First-principles data

Cu7Mo3O15(ClO4)(OH) (P1) was studied in HSE06, where its volume equals 13.5 Å³ per atom. In7GaAl8As16 (P-4) was studied in r²SCAN, where its volume equals 25.1 Å³ per atom. Fe7Co12Si5 (C2/m) was studied in r²SCAN, where its volume equals 11.1 Å³ per atom. Within r²SCAN, AgMn4Se8 (F-43m) is found to have a volume of 22.4 Å³ per atom. Within r²SCAN, K2MgAu9 (P2/m) is found to have a volume of 21.5 Å³ per atom. Within r2SCANh, MgPdTeO6 (P312) is found to have a volume of 11.1 Å³ per atom. La10Mg5Ga2Ge3O29 (P1) was studied in r2SCAN+U, where its volume equals 12.1 Å³ per atom. NaSi (P42/nmc) was studied in r2SCAN+rVV10, where its volume equals 23.2 Å³ per atom. As measured, NaSi (C2/c) has a volume of 24.23 Å³/atom (293 K, diffraction). Within r²SCAN, PdIn2 (Fm-3m) is found to have a volume of 21.8 Å³ per atom. Within r²SCAN, ScZr3C2 (P-3m1) is found to have a volume of 17.4 Å³ per atom. Within r²SCAN, Hf4AsN4Te (Pmmm) is found to have a volume of 18.3 Å³ per atom. YAlSe2 (R-3m) was studied in r2SCAN+rVV10, where its volume equals 25.9 Å³ per atom.